[MEAM (force field)] L12 PdCu3 (Pm-3m), -2% biaxial strain in the (001) plane: average volume per atom = 11.9 Å³ per atom [experiment: unstrained PdCu3 (Pm-3m): volume = 12.56 Å³/atom (diffraction)]